Computed values

BeMgS4Zn2 (space group R3m, No. 160), [1-100] axis strained uniaxially by -1.2%
functional: GGA-PBEsol
average volume per atom: 19 Å^3/atom

SnSi4Ge5 (space group I-4m2), +1% uniaxial strain along [001]
functional: GGA-PBE
computed lowest direct bandgap: 0.385 eV

Sc2GaAlO6 (space group Cm)
functional: DFT-LDA
average volume per atom: 11 Å^3/atom

ordered Sn0.25Si0.75O2 (space group P2/m, No. 10)
functional: GGA-PBEsol
directionally averaged hole effective mass (harmonic mean): 1.318 mₑ

fcc Ni
functional: GGA-PBEsol
remark: doubtful
density ρ: 9.401 g/cm3
observed: density = 8.9 g/cm³ (fibre)

SnGeO4 (space group Cmmm), +3% uniaxial strain along [001], other dimensions held
functional: HSE06@PBE
computed lowest direct bandgap: 1.896 eV

MnO3Y (space group R3, No. 146)
functional: GGA-PBE
remark: not the ground state
magnetic moment: 0.2 μB/atom
observed: MnO3Y (hexagonal, P63cm): saturation moment per atom = 0.04 μB (in a saturating field, average per Mn over oxygen-deficient strained film on Al2O3 with coexisting ferromagnetic and antiferromagnetic regions, SQUID magnetometry)

PdO2 (space group P42/mnm)
functional: vdW-DF
average volume per atom: 12 Å^3/atom

Hf3S5Se3Zr (space group Pm, No. 6), [100] axis strained uniaxially by +3%
functional: GLLB-SC
conduction-band effective mass: 0.55 mₑ

cubic O3SrTi (space group Pm-3m, No. 221), biaxially strained by -1.6% in the (001) plane
functional: GGA-PBE
average volume per atom: 12 Å^3/atom
observed: unstrained O3SrTi (Pm-3m): volume = 11.91 Å³/atom (diffraction)

AlCMn3 (space group Pm-3m, No. 221), pressurized to 5 GPa
functional: GGA-PBE
magnetic moment: 0.8 μB/atom
observed: AlCMn3 (cubic perovskite, Pm-3m) at ambient pressure: saturation moment per atom = 0.75 μB

K3NaMnCl6 (space group R-3c), no spin
functional: r²SCAN
remark: doubtful: it includes the strain energy of another functional's geometry
energy difference ΔE with respect to the ferromagnetically initialised state: 3669 meV per Mn atom